Computed values

When an isolated sheet of trigonal Nb₃TeCl₇ (P3̄m1) (layer count 2) is calculated with HISS, the electron affinity χ is 4.03 eV.
We ran HSE06+D3 on a sheet of HfZr2TiS8 (P2) (2 layers) and found that its calculated minimum direct band gap is 1.606 eV.
When substitutional I on the Te site (ITe) in hexagonal RbAuTe (P6₃/mmc) (site fraction 1/8) is calculated with TPSS (remark: doubtful: it includes the strain energy of another functional's geometry), the substitutional energy is 0.49 eV.
When substitutional Zn on the Ga site (ZnGa) in L21 CrCo₂Ga (site fraction 1/8) is calculated with BEEF-vdW, the substitutional energy is 0.86 eV.
We ran DFT-PBEsol on CuNiV2O7 (Cc) and found that its average volume per atom is 13.0 Å³ per atom.
We ran DFT-r2SCAN on a neutral vacant Se site (VSe) (site 1 of 3) in monoclinic Sc₆PtSe₅ (C2/m) (simulation box of 36 atoms) and found that its average outward breathing displacement of the defect's nearest neighbours is -0.005 Å and its largest displacement magnitude among host-lattice atoms is 0.044 Å.
When a (101̄0)-oriented film of MgSc₃In₂ (thickness ≈ 9 Å, indexed as {211} in the underlying cubic cell, Ga substituted for the outermost In) is calculated with DFT-HSE06, the calculated band gap is 0.00 eV.
When a neutral Te vacancy in Rb5NaO2Te (P4/mmm) (36-atom cell, from the pure elements) is calculated with DFT-PBEsol, the E_form is 3.24 eV.
When a neutral vacant Ga site (VGa) (next to 4 P) in rhombohedral ordered GaP₀.₆₂₅Sb₀.₃₇₅ (R3) (pure-element reservoirs, 32-atom supercell) is calculated with r²SCAN+SOC (remark: doubtful: it includes the strain energy of another functional's geometry), the E_form is 2.67 eV.
We ran r²SCAN+SOC on substitutional Si on the Ge site (SiGe) (9-fold site) in orthorhombic Zr₅Ge₃ (Fmmm) (site fraction 1/12) (remark: doubtful: it includes the strain energy of another functional's geometry) and found that its substitutional energy is -0.12 eV.
When hexagonal ScZrSnC (P6̄m2) is calculated with DFT-PBEsol, the average DOS within approximately ±0.2 eV of the Fermi level is 0.338 states/eV per atom, the arithmetic mean of the Voigt and Reuss shear moduli is 81.74 GPa, the isotropic Young's modulus in the Voigt–Reuss–Hill (VRH) scheme is 199.5 GPa, the elastic stiffness constant C11 is 239.6 GPa, the elastic stiffness constant C12 is 63.45 GPa and the elastic stiffness constant C13 is 60.45 GPa.
When the (001) surface of Fe2GeO5 (Cmcm) (14.2 Å film) is calculated with HSE12, the net magnetization is 1.08 Bohr magnetons per atom.
We ran DFT-PBEsol on a (010) slab of monoclinic CuSnSbSe₃ (P2₁/m) (10.0 Å slab) and found that its specific surface energy is 0.37 J/m^2.
When a (100)-oriented film of LaIrAl₃ (≈9 Å thick, Al → Ga substitution at the outermost Al sites) is calculated with HISS+SOC (remark: doubtful), the average DOS within approximately ±0.2 eV of the Fermi level is 0.464 states/eV per atom.
We ran DFT (LDA) on Cs2RbIn9 (I-4m2) and found that its average DOS within approximately ±0.4 eV of the Fermi level is 0.157 states/eV per atom.
We ran DFT-PBEsol on CoPt2Ni3 (P-3m1) and found that its elastic stiffness constant C13 is 139.9 GPa, its elastic stiffness constant C33 is 415.3 GPa, its elastic stiffness constant C44 is 98.58 GPa, its largest local magnetic moment (spin contribution) is 1.884 μ_B, its Poisson's ratio (Hill) is 0.295 and its longitudinal acoustic velocity (polycrystalline average) is 5.312 km s⁻¹.
When cubic VRuIrGa (F4̄3m) is calculated with DFT-PBEsol, the formation energy from the elements is -0.43 eV atom⁻¹.
We ran MACE-MPA-0 (machine-learned potential) on CdAl4SbAs3Se (Pm) and found that its energy of mixing ΔE_mix (reference states: CdAl₄As₄Se and CdAl₄Sb₄Se, both in space group R3m) is 10.33 meV/atom.
When substitutional Te on the I site (TeI) (next to 1 Bi, 4 I, 4 O and 4 Y) in a sheet of YBiO₂I₂ (site fraction 1/8) is calculated with MACE-MPA-0 (machine-learned potential), the substitutional energy is 1.12 eV.
We ran WC on orthorhombic Ba₂WO₅ (Pnma) and found that its calculated largest energy gap near the Fermi level is 2.884 eV and its calculated highest occupied to lowest unoccupied eigenvalue gap is 2.884 eV. In experiments on it, the band gap is 3.9 eV (powder, UV-vis diffuse reflectance).
We ran HSE06+D3 on ScPS4 (P-1) and found that its average volume per atom is 22.5 Å³ per atom.
We ran DFT-r2SCAN on orthorhombic ordered Na₀.₁₂₅Li₀.₈₇₅O (Imm2) and found that its formation energy from the elements is -1.49 eV atom⁻¹.
We ran DFT-PBEsol on a (010) slab of orthorhombic Ca₂NiCuSn₄ (Amm2) (10.9 Å slab) and found that its specific surface energy is 0.78 J/m^2.
When a (100) slab of orthorhombic ScZr₂In₃ (Cmmm) (4.4 Å slab) is calculated with HSE12+SOC, the work function φ is 3.75 eV.